According to PBEsol, cubic sodium hexafluoroantimonate in Fm-3m has a V/N of 18.7 A^3/atom. In the lab, it shows a volume of 17.13 Å³/atom (diffraction).
At the revPBE level, HfZr in P-6m2 (-1% biaxial strain in the (0001) plane) shows a V/N of 23.1 A^3/atom.
At the PBEsol level, tetragonal La3Sc3Tl2C2 in P-4m2 shows a V/N of 22.6 A^3/atom.
According to PBEsol, Y6ScInN8 in C2/m (+1% biaxial strain in the (001) plane) has a V/N of 13.9 A^3/atom.
According to SCAN, AuAlAsI in R3m has a V/N of 27.3 A^3/atom.
According to PBE, trigonal YSc2N3 in P-3m1 has a V/N of 12.6 A^3/atom.
According to PBE, NbP in I41md has a V/N of 16.0 A^3/atom.
At the WC level, B2 MgAg in Pm-3m shows a V/N of 17.8 A^3/atom. In the lab, it shows a volume of 17.64 Å³/atom (diffraction).
At the LDA level, trigonal ordered In0.5Ga0.5P0.5Sb0.5 in P3m1 (pressure: 1.5 GPa) shows a V/N of 25.7 A^3/atom.
According to r2SCAN, InGa2Al3N6 in P31m has a V/N of 11.5 A^3/atom.
At the PBEsol level, orthorhombic Ca3CdO4 in Cmmm (-1.5% strain applied along the [100] axis) shows a V/N of 13.3 A^3/atom.
According to SevenNet-0 (machine-learned potential), antifluorite potassium selenide in Fm-3m has a V/N of 38.8 A^3/atom. As measured, it has a volume of 37.69 Å³/atom (diffraction).
According to PBEsol, rhombohedral C3Si5 in R3m has a V/N of 12.1 A^3/atom.
At the PET-MAD-S 1.6+D3(BJ) (machine-learned potential) level, H in I4/mmm (remark: doubtful: it relaxed to a cell whose proportions differ from the given one's by over 8%) shows a V/N of 13.8 A^3/atom.
At the PBEsol level, CuPt-type In0.5Ga0.5P shows a V/N of 22.7 A^3/atom.
At the PBE level, cubic perovskite yttrium orthoaluminate in Pm-3m shows a V/N of 10.3 A^3/atom. As measured, YAlO3 (P63/mmc) has a volume of 12.34 Å³/atom (diffraction).